Computed values

As measured, unstrained Ba2CaWO6 (I4/m) has a volume of 14.81 Å³/atom (diffraction). At the PBEsol level, Ba2CaWO6 (space group I4/m) (-1.5% biaxial strain in the (110) plane) shows a V/N of 14 A^3/atom.